Computed values

MoSTe (Cm, no. 8), uniaxial strain ∥ [010]: -1.5% by r2SCAN+D3(BJ) => unit-cell parameter a 13.93 Å, b-axis lattice constant 3.300 Å, unit-cell parameter c 10.08 Å, ρ$_{calc}$ 6.487 g/cm3, mean NN distance 2.501 Å, d$_{min}$(Mo–first shell) 2.390 Å
alpha-arsenic tritelluride, (001) in-plane biaxial strain of -1% by HSE06+D3 => unit-cell parameter a 14.32 Å, b-axis lattice constant 3.952 Å, unit-cell parameter c 9.987 Å, ρ$_{calc}$ 6.285 g/cm3, mean NN distance 2.679 Å, d$_{min}$(Te–first shell) 2.627 Å; vs expt.: As2Te3 (C2/m): a = 14.4 Å (300 K, on the paper's own axes); unstrained As2Te3 (monoclinic, C2/m): density = 6.25 g/cm³
wurtz-stannite Cu$_{2}$CdSiSe$_{4}$ by HSE06 => unit-cell parameter a 8.044 Å, b-axis lattice constant 6.865 Å, unit-cell parameter c 6.597 Å, ρ$_{calc}$ 5.319 g/cm3, mean NN distance 2.370 Å, d$_{min}$(Cu–first shell) 2.431 Å
davemaoite (calcium metasilicate) (Pm$\bar{3}$m, no. 221) by HSE06 => unit-cell parameter a 3.567 Å, ρ$_{calc}$ 4.249 g/cm3, mean NN distance 1.931 Å; vs expt.: density = 4.23 g/cm³ (perovskite, 298 K)
Sn$_{3}$Se$_{4}$ (C2/m, no. 12) by r²SCAN => unit-cell parameter a 15.49 Å, b-axis lattice constant 4.030 Å, unit-cell parameter c 6.997 Å, ρ$_{calc}$ 5.691 g/cm3, mean NN distance 2.815 Å, lattice parameter β (conventional cell) 116.1 deg
MgHg$_{2}$ZnSe$_{4}$ (R3m, no. 160), uniaxial strain ∥ [0001]: +0.8% by r²SCAN => unit-cell parameter a 4.225 Å, unit-cell parameter c 41.92 Å, ρ$_{calc}$ 6.201 g/cm3, mean NN distance 2.561 Å, d$_{min}$(Mg–first shell) 2.573 Å, longest Mg–neighbour distance in the first coordination sphere 2.581 Å
SiC2N4 (Pn-3m), at 3 GPa by r²SCAN => unit-cell parameter a 6.585 Å, ρ$_{calc}$ 1.258 g/cm3, mean NN distance 1.260 Å, d$_{min}$(N–first shell) 1.194 Å, longest N–neighbour distance in the first coordination sphere 1.194 Å, dilatation ΔV/V -2.532 %
VPt$_{5}$ (P4/mmm, no. 123) by r²SCAN => unit-cell parameter a 2.735 Å, unit-cell parameter c 11.93 Å, ρ$_{calc}$ 19.10 g/cm3, mean NN distance 2.693 Å
B$_{4}$PAsSb$_{2}$ (Amm2, no. 38), (010) in-plane biaxial strain of +1.5% by r²SCAN => unit-cell parameter a 3.551 Å, b-axis lattice constant 6.969 Å, unit-cell parameter c 10.13 Å, ρ$_{calc}$ 5.202 g/cm3, mean NN distance 2.105 Å, d$_{min}$(Sb–first shell) 2.219 Å
Ga3AlPAs3 (P3m1), +2% biaxial strain in the (0001) plane by HSE06 => unit-cell parameter a 4.048 Å, unit-cell parameter c 12.98 Å, ρ$_{calc}$ 4.435 g/cm3, mean NN distance 2.447 Å, d$_{min}$(Al–first shell) 2.470 Å, longest Al–neighbour distance in the first coordination sphere 2.471 Å
thortveitite-type scandium pyrogermanate (C2/m, no. 12) by r²SCAN => unit-cell parameter a 6.567 Å, b-axis lattice constant 8.701 Å, unit-cell parameter c 4.921 Å, ρ$_{calc}$ 4.203 g/cm3, mean NN distance 1.804 Å, lattice parameter β (conventional cell) 102.7 deg
yttrium orthovanadate (I4$_{1}$/amd, no. 141), uniaxial strain ∥ [001]: +0.5% by r²SCAN => unit-cell parameter a 7.120 Å, unit-cell parameter c 6.328 Å, ρ$_{calc}$ 4.221 g/cm3, mean NN distance 1.810 Å, d$_{min}$(V–first shell) 1.712 Å, longest V–neighbour distance in the first coordination sphere 1.712 Å; vs expt.: unstrained YVO4 (wakefieldite, I41/amd): density = 4.21 g/cm³ (synthetic); unstrained YVO4 (zircon, I41/amd): a = 7.123, c = 6.291 Å
CaPtSiGe2 (I4mm) by r²SCAN => unit-cell parameter a 4.378 Å, unit-cell parameter c 9.914 Å, ρ$_{calc}$ 7.140 g/cm3, mean NN distance 2.583 Å, d$_{min}$(Pt–first shell) 2.326 Å, longest Pt–neighbour distance in the first coordination sphere 2.507 Å
PdAuAgIn (P42/mmc) by r²SCAN => unit-cell parameter a 4.163 Å, unit-cell parameter c 8.032 Å, ρ$_{calc}$ 12.55 g/cm3, mean NN distance 2.892 Å
VW (Cmmm, no. 65) by r²SCAN => unit-cell parameter a 3.090 Å, b-axis lattice constant 4.430 Å, unit-cell parameter c 4.266 Å, ρ$_{calc}$ 13.35 g/cm3, mean NN distance 2.634 Å, mean W–neighbor distance (8 nearest neighbors) 2.667 Å
BeAg2SnTe4 (#121) by r²SCAN => unit-cell parameter a 6.087 Å, unit-cell parameter c 13.10 Å, ρ$_{calc}$ 5.841 g/cm3, mean NN distance 2.598 Å
CaCd$_{2}$ZnSe$_{4}$ (R3m, no. 160), P = 1 GPa by HSE06 => unit-cell parameter a 4.287 Å, unit-cell parameter c 42.81 Å, ρ$_{calc}$ 4.724 g/cm3, mean NN distance 2.592 Å, d$_{min}$(Se–first shell) 2.444 Å, longest Se–neighbour distance in the first coordination sphere 2.859 Å
MoZn$_{2}$Al (P4/mmm, no. 123) by r²SCAN => unit-cell parameter a 3.764 Å, unit-cell parameter c 4.013 Å, ρ$_{calc}$ 7.410 g/cm3, mean NN distance 2.661 Å, d$_{min}$(Zn–first shell) 2.661 Å, longest Zn–neighbour distance in the first coordination sphere 2.751 Å
RbSnSb (P3m1) by r²SCAN => unit-cell parameter a 4.461 Å, unit-cell parameter c 6.814 Å, ρ$_{calc}$ 4.610 g/cm3, mean NN distance 3.181 Å
magnesium oxide, uniaxial strain ∥ [111]: +0.5% by r²SCAN => unit-cell parameter a 4.200 Å, ρ$_{calc}$ 3.614 g/cm3, mean NN distance 2.100 Å, d$_{min}$(Mg–first shell) 2.100 Å, longest Mg–neighbour distance in the first coordination sphere 2.100 Å, average transverse strain -0.071 %; vs expt.: unstrained MgO (NaCl type, Fm-3m): a = 4.21 Å (273 K, regression of lattice parameter data, value at 0 C); unstrained MgO (rock salt, Fm-3m): density = 3.579 g/cm³ (293 K, bulk density)
InGa$_{7}$Se$_{6}$S$_{2}$ (P3m1, no. 156), uniaxial strain ∥ [11$\bar{2}$0]: +1% by r2SCAN+D3(BJ) => unit-cell parameter a 3.744 Å, unit-cell parameter c 32.05 Å, ρ$_{calc}$ 4.839 g/cm3, mean NN distance 2.444 Å, d$_{min}$(Ga–first shell) 2.373 Å, longest Ga–neighbour distance in the first coordination sphere 2.606 Å
RbCd$_{2}$BO$_{3}$Br$_{2}$ (R32, no. 155) by r²SCAN => unit-cell parameter a 5.271 Å, unit-cell parameter c 30.74 Å, ρ$_{calc}$ 3.562 g/cm3, mean NN distance 2.053 Å, mean nearest-neighbour (NN) separation for bromine 2.589 Å
CoPdNi$_{4}$ (Cmmm, no. 65), (001) in-plane biaxial strain of +2.25% by r²SCAN => unit-cell parameter a 3.664 Å, b-axis lattice constant 10.90 Å, unit-cell parameter c 3.471 Å, ρ$_{calc}$ 9.586 g/cm3, mean NN distance 2.465 Å, d$_{min}$(Co–first shell) 2.523 Å
NbPdZn$_{2}$ (P4/mmm, no. 123) by r²SCAN => unit-cell parameter a 2.925 Å, unit-cell parameter c 6.975 Å, ρ$_{calc}$ 9.183 g/cm3, mean NN distance 2.662 Å
Ag2CO3 (P21/m), +0.75% biaxial strain in the (010) plane by r²SCAN => unit-cell parameter a 3.204 Å, b-axis lattice constant 9.583 Å, unit-cell parameter c 4.940 Å, ρ$_{calc}$ 6.050 g/cm3, mean NN distance 1.598 Å, d$_{min}$(O–first shell) 1.283 Å; vs expt.: Ag2CO3 (P21/m): a = 4.852, b = 9.549, c = 3.254 Å (295 K, synchrotron X-ray powder diffraction, on the paper's own axes); unstrained Ag2CO3 (P21/m): density = 6.077 g/cm³ (given as specific gravity)
TiPdGe (P$\bar{6}$2m, no. 189), (0001) in-plane biaxial strain of +2.4% by r²SCAN => unit-cell parameter a 6.751 Å, unit-cell parameter c 3.596 Å, ρ$_{calc}$ 7.963 g/cm3, mean NN distance 2.587 Å, d$_{min}$(Ge–first shell) 2.514 Å, longest Ge–neighbour distance in the first coordination sphere 2.749 Å; vs expt.: unstrained TiPdGe (P-62m): a = 6.603, c = 3.7 Å (X-ray diffraction)
Mg$_{8}$Cu$_{2}$AlZn (P422, no. 89), uniaxial strain ∥ [001]: +0.5% by r²SCAN => unit-cell parameter a 6.633 Å, unit-cell parameter c 5.169 Å, ρ$_{calc}$ 3.022 g/cm3, mean NN distance 2.705 Å, d$_{min}$(Mg–first shell) 2.765 Å, longest Mg–neighbour distance in the first coordination sphere 3.563 Å
Li$_{2}$Ba$_{2}$ZrS$_{5}$ (C2/m, no. 12), (001) in-plane biaxial strain of -1% by r²SCAN => unit-cell parameter a 13.52 Å, b-axis lattice constant 3.988 Å, unit-cell parameter c 9.755 Å, ρ$_{calc}$ 3.860 g/cm3, mean NN distance 2.547 Å, d$_{min}$(Zr–first shell) 2.536 Å
Sr$_{3}$PdAs$_{4}$ (Immm, no. 71), (001) in-plane biaxial strain of +1.2% by r²SCAN => unit-cell parameter a 4.842 Å, b-axis lattice constant 5.895 Å, unit-cell parameter c 15.51 Å, ρ$_{calc}$ 5.019 g/cm3, mean NN distance 2.769 Å, d$_{min}$(Pd–first shell) 2.513 Å
KIBr2 (P63/mmc) by r²SCAN => unit-cell parameter a 5.231 Å, unit-cell parameter c 16.44 Å, ρ$_{calc}$ 2.778 g/cm3, mean NN distance 2.875 Å
half-Heusler HfPtGe (F$\bar{4}$3m, no. 216), P = 15 GPa by r²SCAN => unit-cell parameter a 5.975 Å, ρ$_{calc}$ 13.90 g/cm3, mean NN distance 2.587 Å, d$_{min}$(Ge–first shell) 2.587 Å, longest Ge–neighbour distance in the first coordination sphere 2.587 Å, dilatation ΔV/V -7.294 %
WO3 (Pm-3m) by r²SCAN => unit-cell parameter a 3.796 Å, ρ$_{calc}$ 7.036 g/cm3, mean NN distance 1.898 Å, mean O–neighbor distance (2 nearest neighbors) 1.898 Å; vs expt.: a = 3.772 Å (powder); WO3 (monoclinic, P21/c): density = 7.2 g/cm³